MoMn2Si (Fm-3m)
functional: DFT-LDA
remark: without LO-TO splitting
top optical phonon: 345 cm-1

N2S3O (Cc), external pressure of 2 GPa
functional: rVV10
remark: without LO-TO splitting
top optical phonon: 1009 cm-1

mercury(II) telluride (Pmmn)
functional: GGA-PBEsol
remark: without LO-TO splitting
top optical phonon: 146 cm-1
experimental value: HgTe (zinc blende, F-43m): highest zone-centre phonon = 116 cm⁻¹ (film, 1.5 K, resonant Raman scattering)

ZnY3N (Pmmm), at the lattice parameters of MgY3N
functional: HSE06 hybrid DFT
remark: without LO-TO splitting
top optical phonon: 359 cm-1

L10 AuCu (P4/mmm), -1.6% uniaxial strain along [001]
functional: HSE06 hybrid DFT
remark: without LO-TO splitting
top optical phonon: 188 cm-1

MgPt2Sn (I4/mmm)
functional: DFT-LDA
remark: without LO-TO splitting
top optical phonon: 271 cm-1

sodium hexachlorozirconate(IV) (R-3)
functional: rVV10
remark: without LO-TO splitting
top optical phonon: 305 cm-1

Sc2InAlN4 (P2/m)
functional: PET-OMat-S (machine-learned potential)
remark: without LO-TO splitting
top optical phonon: 656 cm-1